DFT results

crystal; space group; system; method; remark; result; experiment
NiMnAs₂; P3̄m1; -; MACE-MPA-0 (machine-learned potential); "not the ground state; doubtful: it relaxed to a cell whose proportions differ from the given one's by over 8%"; "G_VRH 60.66 GPa; Young's modulus (Voigt–Reuss–Hill average) 150.9 GPa; C11 183.8 GPa; C12 77.50 GPa; C13 59.35 GPa; C33 138.7 GPa"; -
NiPtFe; P3m1; -; PET-OMat-S (machine-learned potential); -; "G_VRH 84.33 GPa; Young's modulus (Voigt–Reuss–Hill average) 221.0 GPa; C11 334.5 GPa; C12 143.4 GPa; C13 112.2 GPa; C33 346.2 GPa"; -
HgSiNP; P3m1; -; MACE-MPA-0 (machine-learned potential); -; "G_VRH 27.31 GPa; Young's modulus (Voigt–Reuss–Hill average) 74.84 GPa; C11 133.2 GPa; C12 76.69 GPa; C13 65.07 GPa; C33 191.9 GPa"; -
RuBiO₃; R3m; -; MACE-MPA-0 (machine-learned potential); -; "G_VRH 42.72 GPa; Young's modulus (Voigt–Reuss–Hill average) 114.3 GPa; C11 179.8 GPa; C12 97.86 GPa; C13 85.45 GPa; C33 163.2 GPa"; -
AlLiPI; R3m; -; PET-OMAD-S (machine-learned potential); -; "G_VRH 8.60 GPa; Young's modulus (Voigt–Reuss–Hill average) 22.61 GPa; C11 39.42 GPa; C12 26.53 GPa; C13 4.58 GPa; C33 37.18 GPa"; -
Ga₃InSe₄; P3m1; -; PET-OMat-S+D3(BJ) (machine-learned potential); -; "G_VRH 18.15 GPa; Young's modulus (Voigt–Reuss–Hill average) 45.40 GPa; C11 84.00 GPa; C12 24.18 GPa; C13 10.87 GPa; C33 38.18 GPa"; -
In₅P₂As₃; Cm; -; PET-OMat-S (machine-learned potential); -; "G_VRH 27.81 GPa; Young's modulus (Voigt–Reuss–Hill average) 70.79 GPa"; -
germanium (Ge); Cmcm; -; GFN1-xTB (tight binding); -; "G_VRH 25.87 GPa; Young's modulus (Voigt–Reuss–Hill average) 68.01 GPa; energy relative to the diamond cubic phase 66.69 meV per atom"; "Ge (Fd-3m): shear modulus = 54.8 GPa; Ge (diamond, Fd-3m): Young's modulus = 137.1 GPa (single crystal, in the (111) plane)"
α-Sn; Fd-3m; -; GFN1-xTB (tight binding); -; "G_VRH 17.48 GPa; Young's modulus (Voigt–Reuss–Hill average) 47.70 GPa; C11 74.54 GPa; C12 50.71 GPa; C44 22.60 GPa; ν_H 0.364"; "C11 = 69 GPa (semiconducting form), C12 = 29.3 GPa (semiconducting form), C44 = 36.2 GPa (semiconducting form); Sn (I41/amd): Young's modulus = 44.3 GPa (298 K); Sn (β (tetragonal), I41/amd): shear modulus = 20.6 GPa; Sn (β (white), I41/amd): Poisson's ratio = 0.332"
paratellurite (tellurium(IV) oxide); -; -; DFT-PBE; -; "G_VRH 29.37 GPa; Young's modulus (Voigt–Reuss–Hill average) 71.36 GPa; C11 53.93 GPa; C12 39.92 GPa; C13 18.93 GPa; C33 119.5 GPa"; shear modulus = 20.4 GPa (paratellurite, 298 K, isotropic average), Young's modulus = 45 GPa, C11 = 53.2 GPa, C12 = 51.6 GPa, C13 = 21.2 GPa, C33 = 108.5 GPa
GaInPSb; R3m; -; DFT-PBEsol; -; "G_VRH 31.23 GPa; Young's modulus (Voigt–Reuss–Hill average) 79.47 GPa; C11 106.7 GPa; C12 37.92 GPa; C13 29.98 GPa; C33 114.8 GPa"; -
L12 Pd₃Sn; Pm3̄m; -; BLYP; -; "G_VRH 37.84 GPa; Young's modulus (Voigt–Reuss–Hill average) 101.9 GPa; C11 153.3 GPa; C12 89.29 GPa; C44 42.31 GPa; ν_H 0.346"; -
ferroelectric orthorhombic hafnium(IV) oxide; -; -; MACE-MPA-0+D3(BJ) (machine-learned potential); -; "G_VRH 111.3 GPa; Young's modulus (Voigt–Reuss–Hill average) 286.0 GPa; ν_H 0.285; v_L (polycrystal) 5.928 km/s; polycrystalline transverse sound velocity 3.251 km/s; elastic Debye temperature θ_D 484.2 K"; "HfO2 (P21/c): shear modulus = 109.2 GPa (powder, sonic resonance at room temperature), Debye temperature = 484 K (polycrystal, from elastic constants, from sonic-resonance elastic moduli); HfO2 (monoclinic, P21/c): Young's modulus = 240 GPa (298 K); HfO2 (phase not stated): Poisson's ratio = 0.2"
Sn₂LaNaO₆; Fm3̄m; at p = 12 GPa; DFT-PBE; -; "G_VRH 98.61 GPa; Young's modulus (Voigt–Reuss–Hill average) 255.3 GPa; C11 392.4 GPa; C12 114.3 GPa; C44 78.12 GPa"; -
Zr₅SiN₈; I4̄; -; PET-OMat-S (machine-learned potential); -; "G_VRH 29.31 GPa; Young's modulus (Voigt–Reuss–Hill average) 80.75 GPa; C11 145.2 GPa; C12 131.4 GPa; C13 61.32 GPa; C33 191.6 GPa"; -
GaAlSe₃; R32; -; DFT-PBEsol; -; "G_VRH 30.68 GPa; Young's modulus (Voigt–Reuss–Hill average) 81.10 GPa; C11 127.0 GPa; C12 62.39 GPa; C13 43.53 GPa; C33 130.2 GPa"; -
Co₃PtGe₄; Pm; -; PET-OMat-S (machine-learned potential); -; "G_VRH 64.08 GPa; Young's modulus (Voigt–Reuss–Hill average) 168.3 GPa"; -
PbSnI4; R-3m; -; rev-vdW-DF2; -; "G_VRH 7.00 GPa; Young's modulus (Voigt–Reuss–Hill average) 17.98 GPa; C11 25.88 GPa; C12 9.67 GPa; C13 9.00 GPa"; -
InScO3; Cm; -; SevenNet-l3i5+D3(BJ) (machine-learned potential); -; "G_VRH 39.43 GPa; Young's modulus (Voigt–Reuss–Hill average) 108.1 GPa; ν_H 0.370; v_L (polycrystal) 5.960 km/s; polycrystalline transverse sound velocity 2.704 km/s; elastic Debye temperature θ_D 388.1 K"; -
6H-carborundum; -; -; GFN1-xTB (tight binding); -; "G_VRH 135.7 GPa; Young's modulus (Voigt–Reuss–Hill average) 333.2 GPa; C11 399.1 GPa; C12 125.5 GPa; C13 84.57 GPa"; shear modulus = 183 GPa (α (mainly 6H), ceramic, pressureless sintered with B, residual graphite, density 3.163 g/cm3, ultrasonic wave speeds), Young's modulus = 450 GPa (6H, approximate value), C11 = 500 GPa (6H, 300 K, ultrasonic resonance), C12 = 92 GPa (6H, 70 to 300 K), C13 = 52 GPa (6H)
Ga₄SrCsH₄; P2/m; -; PET-OMat-S (machine-learned potential); -; "G_VRH 21.10 GPa; Young's modulus (Voigt–Reuss–Hill average) 51.41 GPa"; -
Sn₂HfSiO₈; Cmmm; -; MACE-MPA-0 (machine-learned potential); -; "G_VRH 106.6 GPa; Young's modulus (Voigt–Reuss–Hill average) 270.8 GPa; ν_H 0.270; v_L (polycrystal) 6.973 km/s; polycrystalline transverse sound velocity 3.914 km/s; elastic Debye temperature θ_D 576.7 K"; -
Ni₂PtFe; R3̄m; -; PET-OMat-S (machine-learned potential); -; "G_VRH 81.10 GPa; Young's modulus (Voigt–Reuss–Hill average) 214.2 GPa; C11 337.8 GPa; C12 146.2 GPa; C13 122.8 GPa; C33 335.7 GPa"; -
fcc elemental iron; Fm3̄m; -; MACE-MPA-0 (machine-learned potential); not the ground state; "G_VRH 75.58 GPa; Young's modulus (Voigt–Reuss–Hill average) 162.2 GPa; C11 113.7 GPa; C12 38.21 GPa; C44 120.0 GPa; ν_H 0.073"; "Young's modulus = 120 GPa (austenite (fcc), 1185 K, dynamic technique), C11 = 154 GPa (fcc, 1428 K), C12 = 122 GPa (fcc, 1428 K), C44 = 77 GPa (γ (fcc), single crystal, 1428 K, adiabatic, approximate); Fe (Im-3m): shear modulus = 81 GPa (298 K); Fe (α): Poisson's ratio = 0.29 (298 K, isotropic solid)"